Simulation summary

1. BiFe2InO6 in R3, no. 146: DFT-HSE06 calculated minimum direct energy gap 2.79 eV, calculated fundamental gap including spin–orbit effects 2.74 eV
2. C2H7N3S in P21/c, no. 14: DFT-HSE06 calculated minimum direct energy gap 5.00 eV, calculated fundamental gap including spin–orbit effects 4.96 eV
3. Ca2AlF8 in C2/m, no. 12: DFT-HSE06 calculated minimum direct energy gap 1.93 eV
4. Ba4TiSb4 in P42/nmc, no. 137: DFT-HSE06 calculated minimum direct energy gap 1.12 eV, calculated fundamental gap including spin–orbit effects 0.92 eV, calculated direct band gap with SOC 0.95 eV
5. Rb2MnS3 in Cmce, no. 64: DFT-HSE06 calculated minimum direct energy gap 0.82 eV
6. MnTiO3 in R-3c, no. 167: DFT-HSE06 calculated minimum direct energy gap 3.22 eV
7. Y3BiO6 in Cmc21: DFT-HSE06 calculated minimum direct energy gap 2.73 eV, calculated fundamental gap including spin–orbit effects 2.36 eV, calculated direct band gap with SOC 2.36 eV
8. ErY2In3Te6 in C2/m, no. 12: DFT-HSE06 (remark: 4f levels left out) calculated minimum direct energy gap 0.91 eV
9. RbAlF4 in P4/mbm: DFT-HSE06 calculated minimum direct energy gap 9.66 eV, calculated fundamental gap including spin–orbit effects 9.52 eV
10. NiHfF6 in Fm-3m, no. 225: r2SCAN+U calculated minimum direct energy gap 5.58 eV, calculated fundamental gap including spin–orbit effects 5.53 eV
11. Tl3V2Cl7 in Cmmm, no. 65: r2SCAN+U+rVV10 calculated minimum direct energy gap 2.24 eV, calculated fundamental gap including spin–orbit effects 1.98 eV
12. RbTa(AsO4)2 in C2/m: DFT-HSE06 calculated minimum direct energy gap 4.82 eV, calculated fundamental gap including spin–orbit effects 4.76 eV, calculated direct band gap with SOC 4.80 eV
13. KLiSrCl4 in P21/m, no. 11: DFT-HSE06 calculated minimum direct energy gap 6.45 eV, calculated fundamental gap including spin–orbit effects 6.45 eV
14. MgNiFe4O8 in C2/m, no. 12: DFT-HSE06 calculated minimum direct energy gap 3.19 eV; vs experiment: MgNiFe4O8 (alloy, Fd-3m): band gap 1.92 eV (nanostructure, UV-visible spectroscopy)
15. V2O3(SeO3)2 in P21/c, no. 14: DFT-HSE06 calculated minimum direct energy gap 3.21 eV, calculated fundamental gap including spin–orbit effects 3.21 eV
16. Fr2NaAmBr6 in Fm-3m, no. 225: DFT-HSE06 calculated minimum direct energy gap 2.61 eV
17. La4Al6O15 in C2/c, no. 15: DFT-HSE06 calculated minimum direct energy gap 6.15 eV, calculated fundamental gap including spin–orbit effects 6.13 eV
18. La4Cu3MoO12 in P21/m: DFT-HSE06 calculated minimum direct energy gap 3.00 eV
19. C16H10ClN3O2Zn in P21/m: r2SCAN+rVV10 calculated minimum direct energy gap 2.82 eV
20. Cs2AgAmBr6 in Fm-3m, no. 225: DFT-HSE06 calculated minimum direct energy gap 2.01 eV
21. C10H6BrNO2 in P-1, no. 2: DFT-HSE06 calculated minimum direct energy gap 2.59 eV, calculated fundamental gap including spin–orbit effects 2.48 eV
22. NaScSiO4 in Pnma, no. 62: DFT-HSE06 calculated minimum direct energy gap 6.46 eV, calculated fundamental gap including spin–orbit effects 6.37 eV
23. Na3MgIn3Br8 in R-3m, no. 166: DFT-HSE06 calculated minimum direct energy gap 3.45 eV, calculated fundamental gap including spin–orbit effects 2.82 eV
24. C8H14Br2N2O2 in P21/c, no. 14: DFT-HSE06 calculated minimum direct energy gap 5.61 eV, calculated fundamental gap including spin–orbit effects 5.57 eV
25. MnVWO6 in P-1, no. 2: DFT-HSE06 calculated minimum direct energy gap 2.72 eV, calculated fundamental gap including spin–orbit effects 2.64 eV
26. Sr2U2O7 in Imma, no. 74: DFT-HSE06 calculated minimum direct energy gap 3.55 eV
27. ZnBr2 in I41/acd, no. 142: r2SCAN+rVV10 calculated minimum direct energy gap 3.74 eV
28. V3OF7 in C2221, no. 20: DFT-HSE06 calculated minimum direct energy gap 2.72 eV
29. CsSiH5 in Imma, no. 74: DFT-r2SCAN calculated minimum direct energy gap 2.75 eV
30. K2TiO3 in Cmcm, no. 63: GW (G₀W₀@r2SCAN) calculated minimum direct energy gap 6.17 eV, Z_VBM 0.76, QP renormalization factor Z_CBM 0.77
31. SrLaAuTe3 in Pnma, no. 62: DFT-HSE06 calculated minimum direct energy gap 1.41 eV, calculated fundamental gap including spin–orbit effects 1.20 eV, calculated direct band gap with SOC 1.20 eV
32. gamma-K2CO3: DFT-HSE06 calculated minimum direct energy gap 5.76 eV, calculated fundamental gap including spin–orbit effects 5.76 eV